Simulation summary

formula, space group, experimental value, method, V/N [Å^3/atom]
magnesium tantalum nitride (MgTaN2), #166, -, r2SCAN, 10.4
zinc platinum oxide (Zn2PtO4), #74, -, r2SCAN, 11.2
yttrium niobium boride (YNbB4), #191, -, r2SCAN, 10.4
bismuth tin telluride (BiSnTe), #164, -, r2SCAN, 32.9
hcp Au, -, volume = 17.77 Å³/atom (diffraction), r2SCAN, 17.6
magnesium molybdenum boride (MgMoB4), #191, -, r2SCAN, 9.1
OsSn2 intermetallic, #64, -, r²SCANh, 20.6
lead hafnium fluoride (PbHfF6), #67, -, r2SCAN, 13.9
RhIrSb2S2, #4, -, r2SCAN, 18.6
cadmium vanadium oxide (Cd3V2O8), #14, -, r2SCAN, 14.4
lithium gallium oxide (LiGaO2), #62, LiGaO2 (Pna21): volume = 10.75 Å³/atom (diffraction), r²SCAN+U, 10.0
Zn5BeSe4Br4, #111, -, HSEsol, 24.9
Pd2CuZn2Al, P4/mmm, -, r2SCAN, 13.5
magnesium titanium tin nitride (Mg8TiSn7N16), #1, -, r2SCAN, 13.8
magnesium rhodium titanium oxide (MgRh2TiO6), #7, -, r²SCAN+U, 10.0
CoBe6 intermetallic, #148, -, r2SCAN, 8.3
ErFe2Ge2C, #123, -, r2SCAN, 14.1
cadmium zinc oxide (CdZn2O3), #9, -, r2SCAN, 13.1
ordered Ga0.25Al0.75P, #156, -, r²SCAN+rVV10, 20.4
thulium indium nitride (TmInN2), #166, -, r²SCAN+rVV10, 13.0
ZnGa2P2S, #36, -, r2SCAN, 20.1
Cs2HgCdZnSnSb4, C222, -, HSE06, 39.2
KNiF5, P212121, -, r2SCAN, 13.2
nickel arsenide (Ni3As), #82, -, PBEsol, 11.6